1. Sc3Cu2Zn in P4/mmm, tetragonal: LDA volume 16.4 Å³/atom
2. Cu4Ag2Al9 in C2/m, monoclinic: EAM (force field) volume 15.6 Å³/atom
3. In6AlAs6P in R3m, rhombohedral, -1% (0001) biaxial strain: HSE volume 26.7 Å³/atom
4. SnSi4O9 in C2, monoclinic, P = 4.5 GPa: r²SCAN+rVV10 volume 10.7 Å³/atom
5. CoMn in Pnma, orthorhombic: MACE-MPA-0 (machine-learned potential) volume 10.6 Å³/atom
6. LaCuSe2 in P63/mmc, hexagonal: SevenNet-0 (machine-learned potential) volume 33.5 Å³/atom; vs lab value: LaCuSe2 (P21/c): volume 23.06 Å³/atom (diffraction)
7. LiScRhPt in F-43m: PET-MAD-S 1.6 (machine-learned potential) volume 14.8 Å³/atom
8. Au7Ni in I4/mmm, tetragonal: HSE volume 16.7 Å³/atom
9. CrRh3 in Pm-3m, +3.6% uniaxial strain along [111]: r²SCAN volume 13.9 Å³/atom
10. Ir4NiCu in P3m1, trigonal: r²SCAN volume 13.4 Å³/atom
11. Hf3Se4Te2 in C2/m, monoclinic, P = 1 GPa: r²SCAN+D3(BJ) volume 26.4 Å³/atom
12. Ti3Ta2N4 in C2/m, monoclinic, P = 4 GPa: HSE volume 10.5 Å³/atom
13. Tl2MgCl2I2 in I4/mmm, tetragonal, P = 1.5 GPa: MACE-MPA-0 (machine-learned potential) volume 31.3 Å³/atom
14. Yb2AgAuIn4 in Amm2, orthorhombic, -1.5% [010] uniaxial strain: MACE-MPA-0 (machine-learned potential) volume 24.3 Å³/atom
15. Sc3PtMn2 in P4/mmm: GGA-PBEsol volume 16.2 Å³/atom
16. ordered GeS0.5Se0.5 in Pmn21, orthorhombic, +1.6% (010) biaxial strain: r²SCAN+rVV10 volume 22.9 Å³/atom
17. C6H11NO5 in P1, triclinic, P = 4 GPa: LDA volume 6.7 Å³/atom; vs lab value: C6H11NO5 (P1) at ambient pressure: volume 8.15 Å³/atom (150 K, diffraction)
18. Li3NpO4 in Fmmm, orthorhombic: r²SCAN volume 10.4 Å³/atom
19. ordered Pd4Te0.5Se0.5 in C2, monoclinic, +1% (001) biaxial strain: r²SCAN volume 16.1 Å³/atom
20. InGa6As7 in R3m, rhombohedral, -2.4% (0001) biaxial strain: PET-MAD-S 1.6 (machine-learned potential) volume 22.8 Å³/atom
21. Fe4MnPd3 in P4/mmm: r²SCAN volume 13.6 Å³/atom
22. MoWIr4Al2 in P4/mmm, tetragonal: GGA-PBEsol volume 14.0 Å³/atom
23. ordered Mg0.5Cd0.5Se in P-6m2, hexagonal: PET-MAD-S 1.6 (machine-learned potential) volume 26.1 Å³/atom
24. Zn2Ge3O8 in C2/m: HSE volume 10.4 Å³/atom; vs lab value: Zn2Ge3O8 (P4332): volume 10.65 Å³/atom (diffraction)